Calculated properties

VSe₂ (vanadium diselenide) (space group P-3m1), 2D sheet, layer count 4 | DFT (LDA) (remark: not the ground state; doubtful) | WF: 5.34 eV [experiment: VSe2 (P-3m1): work function = 5 eV (film, 1 layer, 300 K, synchrotron photoemission)]